C4H4ILiO5 (P21/c): calculated and measured properties

Volume. Calculations give 12.08 Å³/atom with r2SCAN+rVV10. Experiment gives 12.97 Å³/atom (295 K, diffraction).